tetragonal CsYNi4As4 [P4/nmm, no. 129] | DFT (r2SCAN) | average volume per atom: 19.6 Å3/atom
La2Ir2Al [Cmce] | DFT (r2SCAN) | average volume per atom: 22.3 Å3/atom
CuAlSeS [Pmc21] | r2SCAN+rVV10 | average volume per atom: 19.7 Å3/atom
EuAlSiH [P3m1] | DFT (r2SCAN) | average volume per atom: 17.6 Å3/atom
NiAs-type RhTe | DFT (r2SCAN) | average volume per atom: 20.0 Å3/atom; vs experiment: volume 19.51 Å³/atom (diffraction)
cubic Zr2TcOs [Fm-3m, no. 225] | DFT (r2SCAN) | average volume per atom: 17.5 Å3/atom
trigonal Ra5Cl2F8 [P3m1, no. 156] | DFT (r2SCAN) | average volume per atom: 22.0 Å3/atom
tetragonal Ir2AlSi [I4/mmm, no. 139] | DFT (r2SCAN) | average volume per atom: 13.3 Å3/atom
NaAlMo2O8 [C2/c] | DFT (r2SCAN) | average volume per atom: 14.0 Å3/atom; vs experiment: volume 14.07 Å³/atom (diffraction)
tetragonal TbCo2As2 [I4/mmm, no. 139] | DFT (r2SCAN) | average volume per atom: 15.7 Å3/atom
hexagonal ScGeO2N [P6_3/mmc, no. 194] | hybrid DFT (HSE06) | average volume per atom: 10.8 Å3/atom
cubic AlSb [F-43m, no. 216] | HSE06+D3 | average volume per atom: 28.2 Å3/atom; vs experiment: volume 28.86 Å³/atom (diffraction)
M'-YTaO4 [P2/c] | DFT (r2SCAN) | average volume per atom: 12.3 Å3/atom; vs experiment: volume 12.25 Å³/atom (diffraction)
orthorhombic NaSi(CN2)N [Pca2_1, no. 29] | DFT (r2SCAN) | average volume per atom: 12.7 Å3/atom
rhombohedral Ag3RhCl6 [R-3, no. 148] | DFT (r2SCAN) | average volume per atom: 23.0 Å3/atom
orthorhombic BaCeNi2N2 [Pmn2_1, no. 31] | DFT (r2SCAN) | average volume per atom: 17.4 Å3/atom
cubic ZnO2 | r2SCAN+rVV10 | average volume per atom: 9.5 Å3/atom
monoclinic Cr2BrCl2F [Pm, no. 6] | r2SCAN+rVV10 | average volume per atom: 22.3 Å3/atom
orthorhombic Mg15Os6Sb2H36 [Imm2, no. 44] | DFT (r2SCAN) | average volume per atom: 9.9 Å3/atom
monoclinic InHf2SbO8 [Pc, no. 7] | DFT (r2SCAN) | average volume per atom: 12.2 Å3/atom
trigonal Li2PdF6 [P-31m, no. 162] | DFT (r2SCAN) | average volume per atom: 10.2 Å3/atom; vs experiment: Li2PdF6 (P21/c): volume 10.73 Å³/atom (diffraction)
tetragonal Tb2Ni2Cd [P4/mbm, no. 127] | DFT (r2SCAN) | average volume per atom: 19.7 Å3/atom
tetragonal Zr2Ir9Pt4Al5 [P4/mmm, no. 123] | DFT (r2SCAN) | average volume per atom: 14.6 Å3/atom
tetragonal ScNbO4 [I-4, no. 82] | DFT (r2SCAN) | average volume per atom: 11.9 Å3/atom
hexagonal PdCu5 [P-6m2, no. 187] | DFT (PBE) | average volume per atom: 12.7 Å3/atom
cubic antiperovskite La3AlN | r2SCAN+rVV10 | average volume per atom: 26.3 Å3/atom
half-Heusler TiIrAs | r2SCAN+rVV10 | average volume per atom: 17.0 Å3/atom
hexagonal Os [P6_3/mmc, no. 194] | DFT (PBE) | average volume per atom: 14.3 Å3/atom; vs experiment: volume 13.99 Å³/atom (diffraction)
trigonal GaHf11N12 [P3m1, no. 156] | DFT (r2SCAN) | average volume per atom: 12.0 Å3/atom
monoclinic Li8HgCd3Cl16 [Pm, no. 6] | DFT (r2SCAN) | average volume per atom: 21.2 Å3/atom
trigonal Hf5Sn3H8 [P-3m1, no. 164] | DFT (r2SCAN) | average volume per atom: 12.8 Å3/atom
orthorhombic BiSbS3 [Pnma, no. 62] | DFT (r2SCAN) | average volume per atom: 26.1 Å3/atom